Simulation summary

* UPd₆Cu (P4/mmm): DFT-r2SCAN E_form -0.4 eV atom⁻¹
* Sn3Te2Se (P-3m1): DFT-r2SCAN E_form -0.3 eV atom⁻¹
* CaSi2O5 (P-1): DFT-r2SCAN E_form -3.1 eV atom⁻¹ [experiment: formation enthalpy -2483 kJ/mol, or -3.217 eV per atom (by high-temperature oxide melt calorimetry)]
* ScHf₃Zr₂ (P6̄2m): DFT-r2SCAN E_form 0.0 eV atom⁻¹
* LiNpSb2 (P4/nmm): DFT-r2SCAN E_form -0.8 eV atom⁻¹
* Ti₄TaOs (P3m1): DFT-r2SCAN E_form -0.2 eV atom⁻¹
* CuGa3P2Se2 (P-4m2): DFT-r2SCAN E_form -0.5 eV atom⁻¹
* RbSr₂BiO₅ (Immm): r²SCAN+rVV10 E_form -2.2 eV atom⁻¹
* AgIn₂AsS₂ (I4̄m2): DFT-HSE06 E_form -0.5 eV atom⁻¹
* Zr₂Ge (I4/mcm): DFT-r2SCAN E_form -0.8 eV atom⁻¹
* W2B (I4/mcm): DFT-r2SCAN E_form -0.3 eV atom⁻¹ [experiment: formation enthalpy -65.3 kJ/mol, or -0.226 eV/atom (tetragonal C16 CuAl2-type, 298 K)]
* LaBO3 (Pnma): HSE06+D3 E_form -3.3 eV atom⁻¹
* Y₃FeAl₃Si₂ (P6̄2m): DFT-r2SCAN E_form -0.7 eV atom⁻¹
* YFe₅B₂ (P4/mmm): DFT-r2SCAN E_form 0.1 eV atom⁻¹
* Y₃Pd₂ (R3̄): r²SCAN+rVV10 E_form -0.7 eV atom⁻¹
* K₄RuO₄ (I4/m): r²SCAN+rVV10 E_form -1.5 eV atom⁻¹
* Gd₂Co₅B₄ (Fmmm): DFT-r2SCAN E_form -0.4 eV atom⁻¹
* Sc3Ti5N8 (R-3m): DFT-PBEsol E_form -2.0 eV atom⁻¹
* K₂AgP (Cmcm): DFT-r2SCAN E_form -0.5 eV atom⁻¹
* Ga₈O₅(BO₄)(BO₃)₃ (Cm): DFT-r2SCAN E_form -2.2 eV atom⁻¹
* Ba₃Si₂As₄ (C2/c): r²SCAN+rVV10 E_form -1.0 eV atom⁻¹
* ThMg₄Rh₂ (P4₂/mnm): DFT-r2SCAN E_form -0.5 eV atom⁻¹
* RbScO2 (P63/mmc): DFT-r2SCAN E_form -2.9 eV atom⁻¹
* Y₃AlO₆ (Cmc2₁): r²SCAN0 E_form -3.8 eV atom⁻¹
* anatase-type ZrO₂: r²SCANh E_form -3.7 eV atom⁻¹ [experiment: ZrO2 (phase not stated): formation enthalpy -259 kcal/mol (298 K)]
* PbS₂ (R3̄m): r²SCAN+rVV10 E_form -0.1 eV atom⁻¹
* double perovskite Ba₂InTaO₆: r²SCAN+rVV10 E_form -3.1 eV atom⁻¹
* Cr₃MnAl₂ (P4/mmm): DFT-r2SCAN E_form -0.1 eV atom⁻¹
* Mg₂Ni₃O₅ (Immm): r²SCAN+U E_form -2.0 eV atom⁻¹
* MoSi2-type Ti₂Zn: rev-vdW-DF2 E_form -0.2 eV atom⁻¹
* Ag₂MgGeO₄ (I4̄): DFT-HSE06 E_form -1.4 eV atom⁻¹
* orthorhombic Lu₂W₃O₁₂: DFT-r2SCAN E_form -2.8 eV atom⁻¹